First-principles data

face-centered cubic platinum
functional: EAM (force field)
aggregate compressional wave velocity VP: 4.110 km s⁻¹
transverse elastic wave velocity in the polycrystal: 1.699 km s⁻¹
Debye temperature from elastic constants: 231.8 K
experiment: longitudinal speed of sound 3.96 km/s (298 K), transverse speed of sound 1690 m/s (fcc), Debye temperature 240 K (fcc)

L12 Ag3In
functional: PBE
aggregate compressional wave velocity VP: 3.338 km s⁻¹
transverse elastic wave velocity in the polycrystal: 1.466 km s⁻¹
Debye temperature from elastic constants: 184.7 K

MnPtAgPb in F-43m, No. 216
functional: MACE-MPA-0 (machine-learned potential)
aggregate compressional wave velocity VP: 2.938 km s⁻¹
transverse elastic wave velocity in the polycrystal: 0.892 km s⁻¹
Debye temperature from elastic constants: 114.2 K

LiRhAl2 in Fm-3m, No. 225
functional: PET-OMat-S (machine-learned potential)
aggregate compressional wave velocity VP: 6.128 km s⁻¹
transverse elastic wave velocity in the polycrystal: 3.206 km s⁻¹
Debye temperature from elastic constants: 446.2 K